Simulation summary

Task: estimate the DFT (PBEsol) result for Mn5B6 in Cmmm (spins ferromagnetic).
Answer: volume 7.8 Å³ per atom

Measurements on unstrained TaTe2 (C2/m) find a volume of 26.32 Å³/atom (diffraction).
Task: estimate the rev-vdW-DF2 result for 1T'-tantalum ditelluride in C2/m, no. 12 ((100) biaxial strain, ε = +1.5%).
Answer: volume 26.8 Å³ per atom

Q: What does DFT (PBEsol) give for Al₄Ti₈CN₃ in P3̄m1, no. 164 (-2% [11̄00] uniaxial strain)?
A: The volume is 12.9 Å³ per atom.

Q: What does SevenNet-0+D3(BJ) (machine-learned potential) give for Ce2HfO6 in P-3m1 (-1% uniaxial strain along [0001])?
A: The volume is 12.4 Å³ per atom.

Task: estimate the DFT (PBEsol) result for Sc₂FeGe₄Sn₂ in I4/mmm, no. 139.
Answer: volume 18.9 Å³ per atom

Q: What does HSE06 hybrid DFT give for intermetallic LaIrPd in Imma, no. 74 ((001) biaxial strain, ε = +1.5%)?
A: The volume is 19.4 Å³ per atom.

Task: estimate the DFT (PBEsol) result for AuAgCl₆ (gold silver chloride) in P312, no. 149 ((0001) biaxial strain, ε = +1.5%).
Answer: volume 23.0 Å³ per atom

Q: What does HISS give for BaSr₃Pt₄Te₄ (barium strontium platinum telluride) in C2/m, no. 12?
A: The volume is 26.9 Å³ per atom.

Q: What does r2SCAN meta-GGA give for Ru₂LaGeSi in I4mm, no. 107?
A: The volume is 18.3 Å³ per atom.

Q: What does PET-MAD-S 1.6 (machine-learned potential) give for In₅N₂Sb₃ in Cm, no. 8?
A: The volume is 25.4 Å³ per atom.

Task: estimate the DFT (PBEsol) result for Mg₂MnN₃ (magnesium manganese nitride) in P1̄, no. 2 (-1% [001] uniaxial strain).
Answer: volume 11.6 Å³ per atom

Q: What does r2SCAN meta-GGA give for Nb2CrMn3Ni6 in C2/m (remark: doubtful)?
A: The volume is 12.6 Å³ per atom.

Task: estimate the SevenNet-0 (machine-learned potential) result for Sm₂Ir₃PdSi₄ (samarium iridium palladium silicide) in P4̄m2, no. 115.
Answer: volume 17.4 Å³ per atom

Task: estimate the r2SCAN meta-GGA result for intermetallic YV₂Ru₃ in P4/mmm, no. 123.
Answer: volume 15.5 Å³ per atom

Task: estimate the r2SCAN meta-GGA result for intermetallic Hf₂ReCo₃ in P6₃/mmc, no. 194.
Answer: volume 14.1 Å³ per atom

Q: What does r2SCAN+rVV10 give for ZrSnS2Se2 in C2/m?
A: The volume is 24.9 Å³ per atom.

Task: estimate the DFT (PBEsol) result for intermetallic Ru₆Rh₄CuNi in P3m1, no. 156.
Answer: volume 13.1 Å³ per atom

Q: What does SCAN+rVV10 give for intermetallic Hf₂Ti₂Al₃ in P6/mmm, no. 191?
A: The volume is 17.3 Å³ per atom.

Task: estimate the SOGGA result for intermetallic PdCu₄Ag₂In₂ in C2/m, no. 12.
Answer: volume 14.8 Å³ per atom

Q: What does SevenNet-0 (machine-learned potential) give for Ge2TiSnO6 in Fm-3m?
A: The volume is 12.5 Å³ per atom.

Q: What does DFT-LDA give for thallium hexafluoroantimonate (TlSbF₆) in R3̄, no. 148?
A: The volume is 14.3 Å³ per atom.

Q: What does MACE-MPA-0+D3(BJ) (machine-learned potential) give for NbSrNO₂ in Ima2, no. 46 (pressurized to 5 GPa)?
A: The volume is 13.1 Å³ per atom.

Q: What does BEEF-vdW give for BiIn₄Ag₂SbTe₄ in C222, no. 21?
A: The volume is 37.3 Å³ per atom.

Task: estimate the BEEF-vdW result for intermetallic Cr₃Au in Pm3̄n, no. 223.
Answer: volume 13.2 Å³ per atom

Q: What does r2SCAN meta-GGA give for intermetallic Fe₉Al₂In in P3̄m1, no. 164?
A: The volume is 12.7 Å³ per atom.

Task: estimate the r2SCAN+rVV10 result for intermetallic HfCuSn in P6₃/mmc, no. 194.
Answer: volume 17.9 Å³ per atom

Q: What does DFT (PBEsol) give for Hf₃B₂N in P3̄m1, no. 164?
A: The volume is 12.8 Å³ per atom.

As measured, unstrained GaSe (P63/mmc) has a volume of 24.24 Å³/atom (diffraction).
Task: estimate the HSE06+D3 result for 3R-gallium selenide (+1.6% [11̄00] uniaxial strain).
Answer: volume 25.2 Å³ per atom

Q: What does DFT (PBEsol) give for AuCd₂InS₄ (gold cadmium indium sulfide) in I4̄2m, no. 121?
A: The volume is 24.2 Å³ per atom.

In the lab, unstrained Al4SiC4 (P63mc) shows a volume of 11.20 Å³/atom (298 K, diffraction).
Task: estimate the r2SCAN-L result for α-Al₄SiC₄ ((0001) biaxial strain, ε = -3%).
Answer: volume 10.6 Å³ per atom

Task: estimate the DFT (PBEsol) result for MnCu4In3 in P3m1.
Answer: volume 16.5 Å³ per atom

Task: estimate the MACE-MPA-0 (machine-learned potential) result for Ge3Si in Pmma.
Answer: volume 22.5 Å³ per atom